CoKCsF₅ (No. 63) was studied in PBE+U, where its maximum atom-resolved spin moment equals 3.200 Bohr magnetons. Within r²SCAN, Li4MnTe3O12 (P2) is found to have a maximum atom-resolved spin moment of 2.890 Bohr magnetons. Within PBE0, MnMgTe₂ (No. 115) is found to have a maximum atom-resolved spin moment of 4.463 Bohr magnetons. Within HSE, Fe₂BiTiO₆ (No. 146) (+2.4% strain applied along the [11̄00] axis) (remark: not the ground state) is found to have a maximum atom-resolved spin moment of 3.926 Bohr magnetons. Within HSE, a 2D form of FeBrCl (constrained to the CuBrCl lattice) is found to have a maximum atom-resolved spin moment of 3.562 Bohr magnetons. FeBi₂ScO₆ (No. 146) (applied [112̄0]–[0001] shear of +4.5%) was studied in revPBE (remark: not the ground state), where its maximum atom-resolved spin moment equals 3.957 Bohr magnetons. Within r²SCAN, VNiF₅ (No. 15) is found to have a maximum atom-resolved spin moment of 1.890 Bohr magnetons. Ruddlesden–Popper FeSr₂O₃F (AFM, alternating (001) planes) was studied in r²SCAN, where its maximum atom-resolved spin moment equals 3.895 Bohr magnetons. Within r²SCAN, Ca4Mn3O10 (I4/mmm) is found to have a maximum atom-resolved spin moment of 2.730 Bohr magnetons. Within HSE03, Cu₃CdO₄ (No. 156) is found to have a maximum atom-resolved spin moment of 0.781 Bohr magnetons. Sc2SbFeO6 (Cm) was studied in GGA-PBE, where its maximum atom-resolved spin moment equals 3.913 Bohr magnetons. Within PBE+U, Cr₃TlRb₂F₁₂ (No. 166) is found to have a maximum atom-resolved spin moment of 2.900 Bohr magnetons. WVO3F2 (Cmcm) was studied in r²SCAN, where its maximum atom-resolved spin moment equals 2.550 Bohr magnetons. MnGeSb₂TeSe₄ (No. 8) was studied in GGA-PBE, where its maximum atom-resolved spin moment equals 4.238 Bohr magnetons. Within HSEsol, VMnNaF₆ (No. 102) (biaxial ε∥ = -0.5%, (001) plane) is found to have a maximum atom-resolved spin moment of 4.634 Bohr magnetons. NbVO₄ (No. 14) was studied in HSEsol, where its maximum atom-resolved spin moment equals 1.476 Bohr magnetons. Co₅Mn₇O₁₆ (No. 5) was studied in r²SCAN, where its maximum atom-resolved spin moment equals 4.380 Bohr magnetons. Within GGA-PBE, Ni₂Cr₂Zr₂Si₅ (No. 72) is found to have a maximum atom-resolved spin moment of 0.000 Bohr magnetons. Pt₃FeCo₄ (No. 139) was studied in GGA-PBEsol, where its maximum atom-resolved spin moment equals 2.915 Bohr magnetons. Within LDA, nickel chromate (No. 63) ((001) plane strained biaxially by +1.6%, remaining dimensions unchanged) is found to have a maximum atom-resolved spin moment of 1.046 Bohr magnetons, a strain energy of 4.143 meV atom⁻¹ and a mean biaxial stress (tension positive) of 4.377 GPa. Within r²SCAN, MnTiO4 (Cmmm) (remark: not the ground state) is found to have a maximum atom-resolved spin moment of 2.776 Bohr magnetons. KGeVO4 (Pna21) was studied in r²SCAN, where its maximum atom-resolved spin moment equals 1.820 Bohr magnetons. Within PBE+U, Al₉Zn₂IrEu₂ (No. 63) is found to have a maximum atom-resolved spin moment of 6.710 Bohr magnetons. Within r²SCAN, Na3LiCr2O6 (C2/m) is found to have a maximum atom-resolved spin moment of 2.100 Bohr magnetons. sodium manganese dioxide (No. 2) (-0.5% strain applied along the [001] axis) was studied in GGA-PBE, where its maximum atom-resolved spin moment equals 3.061 Bohr magnetons, its strain energy equals 0.125 meV atom⁻¹ and its longitudinal stress in uniaxial tension (+) or compression (−) equals -0.745 GPa. Experiment gives unstrained NaMnO2 (P-1) an ordered moment of 2.92 μB (for Mn, neutron powder diffraction). NiCs₂O₂ (No. 139) was studied in HSEsol, where its maximum atom-resolved spin moment equals 1.387 Bohr magnetons. CoLi₂Na₃F₈ (No. 166) was studied in r²SCAN, where its maximum atom-resolved spin moment equals 3.220 Bohr magnetons. CrN (I4/mmm) (+1.2% biaxial strain in the (001) plane) was studied in LDA, where its maximum atom-resolved spin moment equals 1.608 Bohr magnetons, its strain energy equals 5.281 meV atom⁻¹ and its mean biaxial stress (tension positive) equals 8.659 GPa. When unstrained CrN (orthorhombic, Pnma) is measured, the ordered moment is 2.4 μB (for Cr). Within PBE+U, CrNa₂I₆O₁₈ (No. 2) is found to have a maximum atom-resolved spin moment of 2.130 Bohr magnetons. Within r²SCAN, WTi3O8 (C2/m) (+1% biaxial strain in the (001) plane) is found to have a maximum atom-resolved spin moment of 0.969 Bohr magnetons, a strain energy of 1.595 meV atom⁻¹ and a mean biaxial stress (tension positive) of 2.859 GPa. Within HSE, Hf₂VS₃Se₃ (No. 156) is found to have a maximum atom-resolved spin moment of 1.412 Bohr magnetons. A 2D form of iron(II) telluride was studied in HSE, where its maximum atom-resolved spin moment equals 2.879 Bohr magnetons.